## ordered GaSb₀.₇₅P₀.₂₅ (P4̄3m, no. 215), -4.5% uniaxial deformation along [111]
CHGNet 0.3.0 (machine-learned potential) results
remark: without LO-TO splitting
highest zone-center phonon: 258 cm-1

## Mg₂GeO₄ (Imma, no. 74)
rigid-ion Morse (force field) results
shear modulus (Hill average): 70.61 GPa
Young's modulus (Hill average): 184.9 GPa
Poisson's ratio (Hill average): 0.309
longitudinal speed of sound in a polycrystal: 7.824 km/s
transverse speed of sound in a polycrystal: 4.110 km/s
elastic Debye temperature: 624.7 K
experimental value: Mg2GeO4 (Pnma): longitudinal speed of sound = 7.4 km/s (polycrystal, 98.3% dense, 293 K, ultrasonic); Mg2GeO4 (olivine structure, Pnma): transverse speed of sound = 4.4 km/s (polycrystal, bulk density 4.028 g/cm3); Mg2GeO4 (spinel, Fd-3m): shear modulus = 110 GPa (single crystal, 298 K)

## La₆Sb₂Bi₃As (C2, no. 5)
r2SCAN meta-GGA results
volume: 35.2 Å³/atom

## Au₂CuSbSe₄ (I4̄2m, no. 121)
TM results
theoretical band gap: 0.00 eV

## Sc3CoNi2 (P4/mmm)
HISS results
remark: doubtful
volume: 16.6 Å³/atom

## LaGaOSe₂ (Pbcm, no. 57)
r2SCAN+D3(BJ)-ATM results
remark: doubtful
hole mass (harmonic mean over directions): 0.507 m_e

## Sc2HfN2 (Immm)
AM05 results
density of states within about 0.2 eV of the Fermi level: 0.497 states/eV per atom

## Sr₂SbBr (R3̄m, no. 166)
DD-RSH-CAM+SOC results
theoretical band gap: 1.82 eV

## Ag2ZnSiTe4 (I-4)
r2SCAN+D4 results
hole mass (harmonic mean over directions): 0.240 m_e

## TiIrAl₅ (P4/mmm, no. 123)
HISS results
volume: 16.0 Å³/atom

## Bi₂As₃P₃S₁₂ (Pm, no. 6)
rVV10 results
formation energy: -0.23 eV/atom

## MoHf₂S₆ (R3̄, no. 148)
rVV10 results
remark: without LO-TO splitting
highest zone-center phonon: 329 cm-1